{"compound": "PtNi3", "space_group": "R-3m", "system": "(10-10) surface, 4.5 Å film", "method": "MEAM (force field)", "surface energy [J/m2]": 1.77}
{"compound": "Ni9Ti2Zr4", "space_group": "Cm, #8", "method": "DFT-PBEsol", "formation enthalpy [eV atom⁻¹]": -0.32}
{"compound": "Cd5MgS9Se3Zn6", "space_group": "Cm, #8", "system": "far pair", "method": "SCAN+rVV10", "remark": "doubtful: it includes the strain energy of another functional's geometry", "pair interaction energy E_int (negative values indicate attraction) [eV]": 0.200}
{"compound": "HfO8TiV2", "space_group": "Cmmm, #65", "method": "DFT-PBEsol", "calculated Eg [eV]": 0.00}
{"compound": "MoZr5", "space_group": "P4/mmm, #123", "method": "MACE-MPA-0 (machine-learned potential)", "remark": "without LO-TO splitting", "ω_max(Γ) [cm^-1]": 142}
{"compound": "CaBi", "space_group": "P4/mmm", "method": "WC", "DOS near EF (about ±0.2 eV) [states/eV per atom]": 0.404, "Fermi velocity averaged over the Fermi surface [10⁵ m/s]": 10.11}
{"compound": "S2SeZn3", "space_group": "Cmc2_1, #36", "system": "In_{Zn} center (site 3 of 3), 8.33% In", "method": "DFT-PBEsol", "remark": "doubtful", "net magnetic moment of the simulation cell (spin only) [μB]": 0.222, "largest single-site spin moment (m_max) [μB]": 0.048}
{"compound": "I4LiY", "space_group": "P2/m, #10", "system": "2D form, 2 layers", "method": "HSE06+D3", "cleavage energy Ecl [J/m2]": 0.13}
{"compound": "tantala (Ta2O5)", "space_group": "Cmmm, #65", "system": "Gd_{Ta} center, 1 in 12", "method": "DFT-r2SCAN", "net magnetic moment of the simulation cell (spin only) [μB]": 5, "largest single-site spin moment (m_max) [μB]": 6.715}
{"compound": "tetradymite-type Sb2SeTe2", "system": "S_{Se} center, 1 in 13", "method": "M06", "calculated widest gap in the density of states around EF [eV]": 1.213, "calculated electronic gap between occupied and empty levels [eV]": 1.213, "expt.": "undoped Sb2SeTe2 (R-3m): band gap 0.34 eV (296 K, optical transmission)"}
{"compound": "AuBi", "space_group": "P6_3/mmc, #194", "system": "(10-10) surface, 4.0 Å film", "method": "DFT-HSE06", "DOS near EF (about ±0.2 eV) [states/eV per atom]": 0.215}
{"compound": "Ga3Al3Sb2PAs3", "space_group": "Cm", "system": "(010) surface, 18.4 Å film", "method": "DFT-r2SCAN", "calculated smallest direct gap [eV]": 1.297}
{"compound": "MoNi3", "space_group": "P6_3/mmc, #194", "system": "(10-10) surface, 13.0 Å film", "method": "SevenNet-l3i5 (machine-learned potential)", "surface energy [J/m2]": 2.22}
{"compound": "rutile germania", "space_group": "P4_2/mnm, #136", "system": "(100) surface, 8.9 Å film", "method": "DFT-r2SCAN", "E_vac − E_VBM [eV]": 8.86}
{"compound": "ScGa3Al3N7", "space_group": "Cm", "system": "Cd substituting for Al (site 2 of 3), 1 in 9", "method": "DFT (LDA)", "remark": "doubtful: it includes the strain energy of another functional's geometry", "substitution energy E_sub [eV]": 5.80}
{"compound": "Hg2Zn3Se3Te2", "space_group": "Cm", "method": "DFT-HSE06", "calculated Eg [eV]": 0.86}
{"compound": "L11 AuCu", "system": "(11-20) surface, 12.7 Å film", "method": "PBEsol+D3(BJ)", "calculated Eg [eV]": 0.00}
{"compound": "Cs2F6RbSc", "system": "(110)-cut slab, about 13 Å thick (on the ordered crystal's own axes), with H for the outermost F", "method": "DFT-PBEsol", "calculated Eg [eV]": 3.02}
{"compound": "GeS2Sc4", "space_group": "P2_1/m, #11", "system": "Al_{Ge} center, 1 in 4", "method": "r2SCAN+rVV10", "substitution energy E_sub [eV]": 1.45}
{"compound": "AgHfNb", "system": "(100)-cut slab, about 8 Å thick", "method": "DFT-r2SCAN", "electron work function [eV]": 3.66}
{"compound": "HfZr2TiN2", "space_group": "Amm2", "system": "C substituting for N (next to 2 Hf, 2 Ti and 2 Zr), 1 in 8", "method": "DFT-r2SCAN", "DOS near EF (about ±0.4 eV) [states/eV per atom]": 0.478}
{"compound": "Sc2IrCoGa4", "space_group": "Amm2", "method": "DFT-r2SCAN", "formation enthalpy [eV atom⁻¹]": -0.65}
{"compound": "GaPd2Y", "space_group": "Pnma, #62", "system": "(110) surface, 7.6 Å film", "method": "optPBE-vdW", "remark": "doubtful: it includes the strain energy of another functional's geometry", "surface energy [J/m2]": 1.28}
{"compound": "Pt2Ti3V3", "space_group": "R32, #155", "method": "PBEsol+DMFT", "calculated Eg [eV]": 0.00}